At the DFT-LDA level, ZnGePAs (R3m, no. 160) (at 1 GPa) shows a calculated bandgap energy of 0.00 eV. According to HSE06 hybrid DFT, cubic KTaO₃ has a calculated bandgap energy of 3.47 eV. Measurements on it find a band gap of 3.57 eV (cubic perovskite, electroreflectance). According to HSE06 hybrid DFT, InGa₂AlSb₂As₂ (Cm, no. 8) (-2% uniaxial strain along [001]) has a calculated bandgap energy of 0.88 eV. At the GLLB-SC level, orthorhombic InVO₄ shows a calculated bandgap energy of 4.97 eV. At the optB88-vdW+U level, MgZn₃S₃Se (P3m1, no. 156) shows a calculated bandgap energy of 1.96 eV. At the HSE06 hybrid DFT level, MgScSi₂ (P4/mmm, no. 123) (on the lattice of MgScGe2) shows a calculated bandgap energy of 0.00 eV. At the B3LYP level, Ba₃Zn₂P₄ (C2/m, no. 12) shows a calculated bandgap energy of 0.75 eV. At the DFT-LDA level, SnBiO₂Cl (I4mm, no. 107) (on the lattice of SnBiO2Br) shows a calculated bandgap energy of 1.60 eV. According to r2SCAN meta-GGA, Cr2Co (Fd-3m) (-0.5% biaxial strain in the (111) plane) has a calculated bandgap energy of 0.00 eV. According to PBEsol+D3(BJ), LaAuO₂ (R3̄m, no. 166) has a calculated bandgap energy of 2.49 eV. At the HSE06 hybrid DFT level, Lu₃C (Immm, no. 71) (on the lattice of Y3C) shows a calculated bandgap energy of 0.00 eV. At the HSE06 hybrid DFT level, Ba₂GaO₃Cl (P4/nmm, no. 129) (on the lattice of Ba2InO3Cl) shows a calculated bandgap energy of 2.93 eV. At the BLYP level, LiO (P4₂/mnm, no. 136) (+1.6% uniaxial strain along [100]) shows a calculated bandgap energy of 2.98 eV. In experiments on unstrained LiO (P63/mmc), the optical gap is 3.0 eV (powder, 295 K, UV/Vis diffuse reflectance). According to HSE06 hybrid DFT, HfMnIrRh (F-43m) has a calculated bandgap energy of 0.00 eV. According to HSE06 hybrid DFT, Cd3Hg2SSe4 (R3m) has a calculated bandgap energy of 0.56 eV. According to HSE06 hybrid DFT, CaMg₂CdO₄ (Cmmm, no. 65) (-3% biaxial strain in the (001) plane) has a calculated bandgap energy of 3.91 eV. According to HSE06 hybrid DFT, Sc₂S₃ (P2₁/m, no. 11) has a calculated bandgap energy of 2.40 eV. When Sc2S3 (Fddd) is measured, the band gap is 2.8 eV. At the optB88-vdW level, Y₂Ru₃Ni (R3̄m, no. 166) (on the lattice of Sc2Ru3Ni) shows a calculated bandgap energy of 0.00 eV. At the M06-SX level, BaV2F6 (P-31m) (remark: not the ground state) shows a calculated bandgap energy of 3.31 eV. At the RS-DDH level, tetragonal SrMoO₄ shows a calculated bandgap energy of 6.34 eV. At the r2SCAN meta-GGA level, Mo₃TiC₄ (Cmmm, no. 65) (on the lattice of Nb3TiC4) shows a calculated bandgap energy of 0.00 eV. At the DFT (PBEsol) level, TiTa₂WN₄ (P3m1, no. 156) shows a calculated bandgap energy of 0.00 eV. At the DD-RSH-CAM level, GaAlB2N4 (Pm) shows a calculated bandgap energy of 6.01 eV. At the vdW-DF-C09 level, YZrSb (P4/nmm, no. 129) shows a calculated bandgap energy of 0.00 eV. At the DFT-LDA level, Sr₂Al₃Ge (R3̄m, no. 166) shows a calculated bandgap energy of 0.00 eV. According to RS-DDH+SOC, Mg₃HgTe₄ (P4̄3m, no. 215) (at 2 GPa) has a calculated bandgap energy of 1.99 eV. According to WC, LiLaSe₂ (P3̄m1, no. 164) has a calculated bandgap energy of 1.66 eV. At the HSE12 level, AlB₂N₃ (I4̄m2, no. 119) (+2.25% biaxial strain in the (110) plane, other dimensions held) shows a calculated bandgap energy of 4.75 eV. According to r2SCAN+rVV10, Heusler MnCo₂Sn (+3.38% shear strain between [110] and [001]) has a calculated bandgap energy of 0.00 eV. According to HSE03, Pb2GeSn (P3m1) (-2.4% biaxial strain in the (0001) plane, other dimensions held) has a calculated bandgap energy of 0.00 eV. According to r2SCAN meta-GGA, Ba₃Sr₃As₄P₂ (P6̄2m, no. 189) has a calculated bandgap energy of 0.60 eV. According to optB88-vdW, Zn₃N₂ (C2/m, no. 12) has a calculated bandgap energy of 0.00 eV. Experimentally, Zn3N2 (cubic anti-bixbyite, Ia-3) has an optical gap of 1.35 eV (film, optical transmittance and reflectance).